Mg2SbP3 (#36)
functional: HSE06
mean atomic volume: 24.8 Å^3/atom

Sr2BiSbO6 (#148)
functional: PET-MAD-S 1.6 (machine-learned potential)
mean atomic volume: 14.8 Å^3/atom

rock salt neptunium nitride
functional: PBEsol
K_0: 201 GPa

Y-Pd-In compound Y2Pd6In (#164)
functional: r2SCAN
remark: without LO-TO splitting
maximum zone-center phonon frequency (no LO-TO splitting): 259 1/cm

strontium scandium oxide (Sr2Sc2O5) (#55), at a pressure of 6 GPa
functional: r2SCAN
calculated direct band gap: 3.370 eV

Li3N (P6/mmm), +1.2% biaxial strain in the (0001) plane
functional: PBEsol
electron effective mass: 0.31 mₑ

WRu2Ga (P4/mmm)
functional: MACE-MPA-0 (machine-learned potential)
lowest q = 0 optical phonon frequency ν_opt (minus sign if imaginary): 91.26 1/cm

Ru-Rh compound RuRh8 (#139), +1% biaxial strain parallel to (001)
functional: PET-OMAD-S (machine-learned potential)
mean atomic volume: 13.6 Å^3/atom

cesium rubidium calcium phosphide (CsRbCa2P2) (#99)
functional: PBEsol
electron effective mass: 0.27 mₑ

Co-Ni-Al compound CoNiAl2 (#123)
functional: HSE06
near-Fermi-level density of states (DOS, window half-width ≈ 0.2 eV): 0.228 states/eV per atom
⟨v_F⟩: 8.059 10⁵ m/s

W3MnSe8 (R-3m)
functional: r2SCAN+rVV10
ρ_calc: 8.030 g/cm3
nearest-neighbor distance averaged over all atoms: 2.529 Å
unit-cell parameter a: 6.823 Å
c lattice constant: 19.05 Å
average distance from the W site to its 6 nearest neighbors: 2.543 Å

HgZn3Se3Te (P3m1)
functional: Stillinger-Weber (force field)
remark: without LO-TO splitting
maximum zone-center phonon frequency (no LO-TO splitting): 326 1/cm

yttrium hafnium titanium oxide (Y4Hf3Ti3O18) (#8)
functional: GW (G₀W₀@r2SCAN)
calculated electronic band gap: 4.42 eV

C8H2Cl4O4 (C2/m), on the lattice of C8H2Br4O4
functional: HSE06+D3(BJ)
calculated direct band gap: 4.717 eV

scandium copper oxide (ScCu7O12) (#204), +3% equibiaxial strain in (110), other strain components zero
functional: PBEsol
near-Fermi-level density of states (DOS, window half-width ≈ 0.4 eV): 0.500 states/eV per atom
energy relative to the unstrained structure: 20.18 meV per atom
⟨σ_∥⟩ (tension positive): 11.76 GPa

iron palladium sulfide (FePdS2) (#187), uniaxial strain ε = -2% along [0001]
functional: PBEsol
near-Fermi-level density of states (DOS, window half-width ≈ 0.2 eV): 0.857 states/eV per atom
⟨v_F⟩: 2.489 10⁵ m/s
orbital contribution to the magnetic moment of the most magnetic element: 0.044 Bohr magnetons
energy relative to the unstrained structure: 6.482 meV per atom

CsPbI3 (Cmcm)
functional: mTASK
calculated direct band gap: 3.787 eV

CS2 (P42/mnm), at 6 GPa
functional: r2SCAN+D3(BJ)
remark: doubtful
m_h* (harmonic average over directions): 0.585 mₑ

C8H4F2O2 (#15)
functional: HSE06+D3(BJ)
calculated electronic band gap: 4.41 eV

α-ferric oxide, at a pressure of 2.5 GPa
functional: PBEsol
mean atomic volume: 8.4 Å^3/atom
experiment: Fe2O3 (R-3c) at ambient pressure: volume = 10.06 Å³/atom (diffraction)

zinc indium fluoride (ZnInF6) (#148), uniaxial strain ε = -1.2% along [0001]
functional: PET-OMAD-S (machine-learned potential)
mean atomic volume: 13.7 Å^3/atom

CaLiP (P63/mmc)
functional: RPA@r2SCAN
remark: doubtful: it includes the strain energy of another functional's geometry
enthalpy of formation: -1.14 eV atom⁻¹

MnSnS4 (P2/m), spins ferromagnetic
functional: RPA@PBEsol
remark: doubtful: it includes the strain energy of another functional's geometry
enthalpy of formation: -0.63 eV atom⁻¹

BaAgLiSe2 (Cmme)
functional: PBEsol
lowest q = 0 optical phonon frequency ν_opt (minus sign if imaginary): -191.5 1/cm
one-third of the trace of the high-frequency dielectric tensor: 7.778
n_avg (long-wavelength limit, mean over directions): 2.789

Cs2BaClI3 (#71)
functional: r2SCAN0
calculated direct band gap: 5.739 eV

V5C3P2 (R-3m), on the lattice of Ti5C3P2
functional: r2SCAN
near-Fermi-level density of states (DOS, window half-width ≈ 0.2 eV): 0.693 states/eV per atom

yttrium gold telluride (YAuTe2) (#164)
functional: AM05
remark: doubtful: the cell is unstable against strain in DFT
K_0: 70 GPa

LiCoC4O4 (#215), at a pressure of 8 GPa
functional: HSE06
calculated electronic band gap: 5.63 eV

Zr-Mo compound ZrMo2 (#227), keeping the ZrCo2 lattice
functional: LDA
remark: without LO-TO splitting
maximum zone-center phonon frequency (no LO-TO splitting): 580 1/cm

AlScGe2O7 (#5)
functional: r2SCAN
ρ_calc: 4.385 g/cm3
nearest-neighbor distance averaged over all atoms: 1.791 Å
unit-cell parameter a: 6.349 Å
b: 8.351 Å
c lattice constant: 4.794 Å
β (conventional cell): 101.2 deg

BaZrO3 (P21/m), on the lattice of BaTiO3
functional: PBEsol
electron effective mass: 0.58 mₑ

Rb2GeBr3Cl2I (P1)
functional: r2SCAN
remark: doubtful: it includes the strain energy of another functional's geometry
enthalpy of formation: -1.38 eV atom⁻¹